Computed values

YSc5P6 (C2/m), (010) surface, 5.6 Å film | N12 | density of states N(E) averaged over approximately EF ± 0.2 eV: 0.500 states/eV per atom
Rh6Al2B (Fm-3m), tin-on-aluminum substitution (Sn_Al), on 1 of 8 sublattice sites | r²SCAN+SOC (remark: doubtful) | substitution energy: 0.61 eV
ordered SnS1.25Te0.75 (P3m1), neutral vacancy on the sulfur sublattice (V_S) (site 3 of 5), 36-atom supercell, elemental reference states | r²SCAN+D3(BJ)+SOC (remark: doubtful: it includes the strain energy of another functional's geometry) | defect formation enthalpy ΔHf: 2.60 eV
C54 titanium digermanide (001), 4.4 Å slab | PBEsol | E_surf: 1.58 J m⁻²
SnBiSe (P3m1), indium-on-bismuth substitution (In_Bi) (next to 3 Bi and 3 Se), on 1 of 8 sublattice sites | optPBE-vdW (remark: doubtful: it includes the strain energy of another functional's geometry) | substitution energy: 0.39 eV
Ga5N2P2Sb (Cm), neutral vacancy on the gallium sublattice (V_Ga) (site 3 of 5), 30-atom host supercell | LDA | density of states N(E) averaged over approximately EF ± 0.4 eV: 0.193 states/eV per atom
NiAu5 (100) (C2/m), 4.4 Å slab | PBEsol (remark: doubtful: the cell's symmetry or starting geometry may have kept it from a lower structure) | work function Φ: 5.24 eV
Ag8In2Ga (C2/m) | PBEsol | density of states N(E) averaged over approximately EF ± 0.4 eV: 0.274 states/eV per atom | energy of mixing ΔE_mix (reference states: Ag8In3 and Ag8Ga3, both in space group C2/m): 4.832 meV atom⁻¹
Mg3Hf2TiN6 (C2/m) | HSE06 | cell volume per atom: 10.7 Å^3/atom
SrMg2SnSi (100) (I4mm), 9.2 Å slab | r²SCAN | avg. NN distance rNN: 2.822 Å | slab thickness d between the centres of the outermost atoms: 7.117 Å | shortest interatomic distance: 2.611 Å
Ga7Te10 (R32), Cd substituting for Te (site 1 of 5), 1 in 20 | PBEsol | theoretical width of the largest electronic gap close to EF: 0.385 eV | theoretical HOMO-LUMO gap: 0.000 eV
RuNi4Al5 (P4/m) | PBEsol | theoretical band gap: 0.00 eV
stannous chloride (SnCl2) (C2/m), neutral native tin interstitial (Sn_i), Cl-rich limit, 27-atom supercell | rVV10 | defect formation enthalpy ΔHf: 4.87 eV
ordered GeS0.25Se0.75 (P21), iodine-on-selenium substitution (I_Se) (site 1 of 3), on 1 of 12 sublattice sites | r²SCAN+rVV10 | theoretical width of the largest electronic gap close to EF: 1.057 eV | theoretical HOMO-LUMO gap: 0.000 eV; vs lab value: GeS0.25Se0.75 (alloy, Pnma): band gap = 1.27 eV (nanostructure, diffuse reflectance)
δ-AuSn (P63/mmc), Ti substituting for Sn, 1 in 16 | r²SCAN | lattice parameter a: 4.336 Å | c: 5.603 Å | mean distance between the dopant and its 6 nearest neighbours: 2.799 Å | ΔV/V (per-atom volumes): -1.010 %
La3N2S (P-3m1), neutral carbon interstitial defect (C_i), 24-atom supercell, elemental reference states | SCAN+rVV10 (remark: doubtful: it includes the strain energy of another functional's geometry) | defect formation enthalpy ΔHf: 0.84 eV
Au6Zn8Sn (R-3), neutral nitrogen interstitial defect (N_i), 30-atom host supercell | PBEsol | density of states N(E) averaged over approximately EF ± 0.4 eV: 0.271 states/eV per atom
CuSiO3 (Pmma), Ca substituting for Cu, 1 in 8 | M06-2X (remark: not the ground state; doubtful) | theoretical width of the largest electronic gap close to EF: 7.987 eV | theoretical HOMO-LUMO gap: 7.987 eV | net μ_spin per cell: 5 μB | highest spin moment of any atom: 0.849 μB; vs lab value: undoped CuSiO3 (dehydrated dioptase, R-3): band gap = 3.52 eV (powder, 300 K, UV-VIS reflectance)
InSb5Se4Te5 (Cm), atomically thin sheet, 1L | r²SCAN+D3(BJ) | avg. NN distance rNN: 2.871 Å | out-of-plane distance between the outermost atoms: 7.386 Å | lattice parameter a: 4.140 Å | b lattice parameter: 21.52 Å
CsAlTe2 (100) (I4/mcm), 13.5 Å slab | PBEsol | ionisation energy: 5.24 eV
CoNiGe (10-10) (P-62m), 11.4 Å slab | HSE06 | density of states N(E) averaged over approximately EF ± 0.2 eV: 0.233 states/eV per atom | spin polarization ratio near the Fermi energy: -10.73 % | highest spin moment of any atom: 1.847 μB
Ru2Al3 (110) (I4/mmm), 6.5 Å slab | optB88-vdW | work function Φ: 4.76 eV
Zr2VSe6 (R-3), sheet, 1 layer | r²SCAN+D3(BJ) (remark: doubtful) | density of states N(E) averaged over approximately EF ± 0.2 eV: 0.316 states/eV per atom
ordered Cd0.2Zn0.8S0.6Te0.4 (010) (Imm2), 4.1 Å slab | PBEsol | E_surf: 0.31 J m⁻²